* rhombohedral Y16Mg3Ni4Al [R3m]: r²SCAN (remark: the magnetic order is undecided) largest local moment 0.03 μB, net magnetization 0.02 T, spin polarization ratio at the Fermi energy (absolute value) 8 %
* trigonal BaMn2Bi2 [P-3m1]: r²SCAN largest local moment 4.37 μB, net magnetization 0.00 T, E(lowest non-FM order) − E(FM) -172 meV per magnetic atom [experimental value: BaMn2Bi2 (I4/mmm): ordered moment 3.83 μB (for Mn, at 4 K, by neutron diffraction, on a single crystal)]
* orthorhombic LiTiVO4 [Imma]: r2SCAN+U largest local moment 1.49 μB, net magnetization 0.00 T, E(lowest non-FM order) − E(FM) -8 meV per magnetic atom
* tetragonal Ta2MnB2 [P4/mbm]: r2SCAN+rVV10 largest local moment 1.28 μB, net magnetization 0.00 T, spin polarization ratio at the Fermi energy (absolute value) 0.00 %, E(lowest non-FM order) − E(FM) -24 meV per magnetic atom